Simulation summary

HgCdSSe [P6_3mc, #186] by PBEsol -> calculated band gap 0.0 eV
IBrCl2 [P-1, #2], at 4 GPa by r2SCAN+D3(BJ) -> calculated band gap 1.4 eV
YZrTi2P2 [I4mm, #107] by PET-OMat-S (machine-learned potential) -> enthalpy of formation -1.1 eV/atom
Pb6S5 [C2/m, #12], biaxial ε_∥ = +1%, (001) plane by r²SCAN -> DOS within ~0.4 eV of E_F 0.148 states/eV per atom, strain energy 0.784 meV atom⁻¹, mean in-plane stress σ_∥ (positive = tensile) 0.454 GPa
Ti4MoWC4 [Pm, #6], biaxial ε_∥ = +0.75%, (001) plane by optB86b-vdW -> DOS within ~0.2 eV of E_F 0.406 states/eV per atom
Fe2Ni [C2/m, #12] by HSE12s (remark: doubtful) -> mean atomic volume 13 Å³/atom
Ga2AlTe3 [C2/m, #12], under uniaxial strain of +2.4% in the [010] direction, other dimensions fixed by MVS -> calculated band gap 1.9 eV
CsLiHgSe2 [I-4m2, #119] by PBEsol -> stiffness matrix element C13 15.12 GPa, stiffness matrix element C33 35.09 GPa, stiffness matrix element C44 13.10 GPa, isotropic Poisson ratio (VRH) 0.254, aggregate compressional wave velocity V_P 2.707 km s⁻¹, S-wave velocity of the polycrystalline material 1.555 km s⁻¹
CoNiZn2 [P4/mmm, #123] by TM -> enthalpy of formation -0.1 eV/atom
V3TiC4 [Cmmm, #65] by PBEsol -> DOS within ~0.2 eV of E_F 0.501 states/eV per atom, G_Hill 221.7 GPa, VRH-averaged elastic modulus E 538.1 GPa, isotropic Poisson ratio (VRH) 0.214, aggregate compressional wave velocity V_P 10.29 km s⁻¹, S-wave velocity of the polycrystalline material 6.211 km s⁻¹
Co2Al2Si [P-3m1] by HSE06 -> mean atomic volume 12 Å³/atom
CsKNa2S2 [P4mm, #99] by PET-OMAD-S+D3(BJ) (machine-learned potential) (remark: without LO-TO splitting) -> highest-frequency Γ mode without LO–TO splitting 239 cm⁻¹
CrTaF6 [Fm-3m, #225] by HSE06 (remark: doubtful) -> calculated band gap 0.5 eV
CoNiAg4 [P4/mmm, #123] by EAM (force field) -> stiffness matrix element C44 62.11 GPa, isotropic Poisson ratio (VRH) 0.342, aggregate compressional wave velocity V_P 4.237 km s⁻¹, S-wave velocity of the polycrystalline material 2.076 km s⁻¹, elastic-constant Debye temperature T_D 279.5 K
hexagonal magnesium boron nitride by HSE06 -> calculated lowest direct band-gap energy E_dir 2.591 eV
RbKAu2SeS [Amm2, #38] by SCAN+rVV10 -> hole effective mass (harmonic mean over directions) 0.802 m_e
Cd2SeTe [R3m, #160], uniaxially strained by +2% along [0001] by r²SCAN -> strain energy 2.023 meV atom⁻¹, σ (uniaxial, tension positive) 1.124 GPa
HfTa2W3 [Cmm2], on the lattice of TiTa2W3 by HISS+SOC -> DOS within ~0.2 eV of E_F 0.650 states/eV per atom
PdPt3S4 [Fmmm] by r²SCAN -> electron effective mass 0.80 m_e
CaZnO2 [R-3m] by rigid-ion Morse (force field) (remark: doubtful: it relaxed to a cell whose proportions differ from the given one's by over 8%; without LO-TO splitting) -> highest-frequency Γ mode without LO–TO splitting 813 cm⁻¹
NaKTe [F-43m] by PET-MAD-S 1.6 (machine-learned potential) -> bulk modulus B 17 GPa
CdHg2ZnS4 [Cm, #8], uniaxially strained by -1.5% along [100] by PBEsol -> strain energy 1.197 meV atom⁻¹, σ (uniaxial, tension positive) -1.085 GPa
LiBeP [R-3m] by WC -> hole effective mass (harmonic mean over directions) 0.334 m_e
VSb2 [I4/mcm], on the lattice of FeSb2 by r²SCAN -> lowest zone-centre optic mode frequency (negative when imaginary) 102.8 cm⁻¹
Zr3TiAg2Cu2 [I4mm, #107] by r²SCAN -> ρ_calc 7.704 g/cm3, average nearest-neighbor distance 2.777 Å, lattice parameter along the a axis 4.706 Å, c 12.94 Å, average nearest-neighbor distance around Ti (CN = 14) 3.054 Å, average nearest-neighbor distance around Zr (CN = 14) 3.099 Å
ScNiAs [F-43m, #216], biaxial ε_∥ = -1%, (001) plane by r²SCAN -> mean atomic volume 16 Å³/atom
Ti2WAl3 [R-3m, #166] by r2SCAN+SOC -> DOS within ~0.2 eV of E_F 0.669 states/eV per atom
cubic perovskite strontium metasilicate, at 15 GPa by PET-OMat-S (machine-learned potential) -> mean atomic volume 9 Å³/atom [experiment: SrSiO3 (C2/c) at ambient pressure: volume 14.87 Å³/atom (293 K, diffraction)]
Cu5Ga [Cmmm, #65] by PBEsol -> mean atomic volume 12 Å³/atom
TiCoGe [P6_3/mmc, #194], lattice parameters set to MnCoGe values by HSE06 -> DOS within ~0.2 eV of E_F 0.249 states/eV per atom, spin polarization near the Fermi level -4.72 %, maximum local spin moment 1.374 μ_B
Ag2ScBO4 [I-4, #82], +2.4% shear, axes [100] and [001] by r²SCAN -> lowest zone-centre optic mode frequency (negative when imaginary) 62.46 cm⁻¹, average high-frequency dielectric constant 4.589, directionally averaged long-wavelength refractive index 2.142
AgCu2 [P6_3/mmc, #194] by HSE06 -> bulk modulus B 108 GPa